SiC (carborundum) (P63/mmc) by r2SCAN+D3(BJ) -> theoretical smallest direct gap 1.808 eV; vs expt.: SiC (3C, F-43m): smallest direct gap 6.0 eV (298 K)
MgZn2O3 (P3m1) by r2SCANh -> theoretical smallest direct gap 2.569 eV; vs expt.: MgZn2O3 (alloy, P63mc): band gap 3.99 eV (film, optical transmission)
Ga7AlAs8 (Pm) by DFT (r2SCAN) -> theoretical smallest direct gap 1.071 eV
Ga3PAs2 (P3m1) by DFT (LDA) -> theoretical smallest direct gap 0.794 eV